{"compound": "monoclinic PdAgF₄", "space_group": "C2/m", "method": "r2SCAN meta-GGA", "cell volume per atom [Å3/atom]": 14.8}
{"compound": "cubic Ti₄H₃", "space_group": "I4̄3d", "method": "GGA-PBEsol", "cell volume per atom [Å3/atom]": 10.6}
{"compound": "trigonal BaB₂O₃F₂", "space_group": "P321", "method": "GGA-PBE", "cell volume per atom [Å3/atom]": 11.3}
{"compound": "Cs2NaLaP2", "space_group": "P42/nmc", "method": "r2SCAN meta-GGA", "cell volume per atom [Å3/atom]": 34.7}
{"compound": "Cs2ZrSe3", "space_group": "Cmcm", "method": "r2SCAN+rVV10", "cell volume per atom [Å3/atom]": 36.8}
{"compound": "tetragonal In₅RhY", "space_group": "P4/mmm", "method": "GGA-PBE", "cell volume per atom [Å3/atom]": 23.4}
{"compound": "pyrochlore Ti₂Y₂O₇", "space_group": "Fd3̄m", "experiment": "volume 11.70 Å³/atom (293 K, diffraction)", "method": "r2SCAN meta-GGA", "cell volume per atom [Å3/atom]": 11.7}
{"compound": "BeCO3", "space_group": "Fddd", "method": "r2SCAN meta-GGA", "cell volume per atom [Å3/atom]": 12.7}
{"compound": "K2OsO2(OH)4", "space_group": "I4/mmm", "experiment": "volume 11.30 Å³/atom (173 K, diffraction)", "method": "r2SCAN+rVV10", "cell volume per atom [Å3/atom]": 10.3}
{"compound": "Be2Ga2O5", "space_group": "C2/c", "method": "r2SCAN meta-GGA", "cell volume per atom [Å3/atom]": 8.7}
{"compound": "ScInF6", "space_group": "R-3", "method": "r2SCAN+U", "cell volume per atom [Å3/atom]": 15.2}
{"compound": "HfMn2Au", "space_group": "Fm-3m", "method": "r2SCAN meta-GGA", "cell volume per atom [Å3/atom]": 16.4}
{"compound": "tetragonal AuLi₂O₂", "space_group": "I4/mmm", "method": "r2SCAN meta-GGA", "cell volume per atom [Å3/atom]": 10.3}
{"compound": "hexagonal Be₂Zr", "space_group": "P6/mmm", "method": "r2SCAN meta-GGA", "cell volume per atom [Å3/atom]": 13.7}
{"compound": "monoclinic Lu₃Ta₂O₁₀H", "space_group": "Cc", "method": "r2SCANh", "cell volume per atom [Å3/atom]": 12.1}
{"compound": "GaPaCl6", "space_group": "R3", "method": "r2SCAN meta-GGA", "cell volume per atom [Å3/atom]": 34.2}
{"compound": "trigonal Nb₂Sc₂Li₃C₃", "space_group": "P3̄m1", "method": "r2SCAN meta-GGA", "cell volume per atom [Å3/atom]": 16.4}
{"compound": "hexagonal LiKSO₄", "experiment": "volume 14.12 Å³/atom (diffraction)", "method": "GGA-PBE", "cell volume per atom [Å3/atom]": 14.8}
{"compound": "tetragonal HgAg₂GeTe₄", "space_group": "I4̄", "method": "r2SCAN+rVV10", "cell volume per atom [Å3/atom]": 31.7}
{"compound": "monoclinic RbOH·3H₂O", "space_group": "Pc", "system": "spin polarisation off", "method": "r2SCAN+rVV10", "cell volume per atom [Å3/atom]": 9.2}
{"compound": "monoclinic Hg₂LiCsBr₆", "space_group": "C2/m", "method": "r2SCAN+rVV10", "cell volume per atom [Å3/atom]": 29.5}
{"compound": "tetragonal Al₂Rh₂V", "space_group": "P4mm", "method": "r2SCAN meta-GGA", "cell volume per atom [Å3/atom]": 13.3}
{"compound": "L12 GaFe₃", "space_group": "Pm3̄m", "experiment": "volume 12.67 Å³/atom (diffraction)", "method": "r2SCAN meta-GGA", "cell volume per atom [Å3/atom]": 12.1}
{"compound": "tetragonal V₄Na₂O₉", "space_group": "P4/n", "method": "r2SCAN+U+rVV10", "cell volume per atom [Å3/atom]": 12.9}
{"compound": "rhombohedral Zn₂Mg₂NaSb₃", "space_group": "R3̄m", "method": "r2SCAN+rVV10", "cell volume per atom [Å3/atom]": 26.2}
{"compound": "hexagonal AlGeSe", "space_group": "P6₃mc", "method": "r2SCAN+rVV10", "cell volume per atom [Å3/atom]": 24.2}
{"compound": "monoclinic BeK₂S₂", "space_group": "P2₁/c", "method": "r2SCAN meta-GGA", "cell volume per atom [Å3/atom]": 26.3}
{"compound": "tetragonal BaSO₄", "space_group": "I4₁/amd", "experiment": "BaSO4 (Pnma): volume 14.44 Å³/atom (diffraction)", "method": "r2SCAN meta-GGA", "cell volume per atom [Å3/atom]": 14.4}
{"compound": "orthorhombic AuKSe", "space_group": "Cmcm", "experiment": "volume 29.27 Å³/atom (diffraction)", "method": "GGA-PBE", "cell volume per atom [Å3/atom]": 32.5}
{"compound": "hexagonal Fe₂Tl₃Cl₉", "space_group": "P6₃/mmc", "method": "r2SCAN+U+rVV10", "cell volume per atom [Å3/atom]": 25.1}
{"compound": "monoclinic CrIn₂Te₄", "space_group": "C2", "method": "r2SCAN+rVV10", "cell volume per atom [Å3/atom]": 33.7}
{"compound": "cubic IrTaSi", "space_group": "F4̄3m", "experiment": "IrTaSi (Pnma): volume 14.64 Å³/atom (diffraction)", "method": "GGA-PBE", "cell volume per atom [Å3/atom]": 17.5}